Sn2SSeTe2 (P3m1) was studied in PBE+D3(BJ), where its theoretical electronic band gap equals 0.00 eV.

Within DFT (PBE), a 2D sheet of InGaO2 is found to have a theoretical electronic band gap of 0.87 eV.

In3Ga3P2As2Sb2 (Pmm2) (m/n superlattice, m = 1, n = 1) was studied in DFT (PBEsol), where its theoretical electronic band gap equals 0.00 eV.

Sr2ZrTiO6 (P4/mmm) (1 + 1 superlattice) was studied in B3LYP, where its theoretical electronic band gap equals 3.56 eV.

Mg3O2S (P-3m1) was studied in DFT (PBE), where its theoretical electronic band gap equals 0.52 eV.

Within r2SCAN meta-GGA, Ga3AlN2SbP (Pm) (m/n superlattice, m = 2, n = 2) is found to have a theoretical electronic band gap of 0.00 eV.

InGa2AlAs2P2 (Pm) (m/n superlattice, m = 1, n = 1) was studied in HSE06@PBE, where its theoretical electronic band gap equals 1.20 eV.

Within HSEsol, a sheet of SnBiSbTe4 is found to have a theoretical electronic band gap of 0.88 eV.

As measured, CuTaO3 (R-3c) has a band gap of 2.23 eV (powder, diffuse reflectance). CuTaO3 (R-3c) was studied in HSE06 hybrid DFT, where its theoretical electronic band gap equals 2.01 eV.

A 2D sheet of GeC (2L, θ = 180°, C atop C) was studied in DFT (PBE), where its theoretical electronic band gap equals 1.73 eV.

HfSSe (C2/m) was studied in WC, where its theoretical electronic band gap equals 0.50 eV.

A 2D sheet of Pt3Se4Te2 (parallel bilayer, Se-on-Pt stacking) was studied in DFT-LDA, where its theoretical electronic band gap equals 0.00 eV.

Within HSEsol, a 2D sheet of BiAsSe2Te (180°-twisted bilayer, Te-on-Se stacking) is found to have a theoretical electronic band gap of 0.74 eV.

Cs2SnBr3Cl3 (R-3m) (m/n superlattice, m = 2, n = 2) was studied in HSE06@PBE, where its theoretical electronic band gap equals 2.94 eV.

MgSiS3 (Cc) was studied in HSE06@PBE, where its theoretical electronic band gap equals 3.74 eV.

Within HSE06@PBE, Sr2SeS (P4/mmm) (1 + 1 superlattice) is found to have a theoretical electronic band gap of 3.34 eV.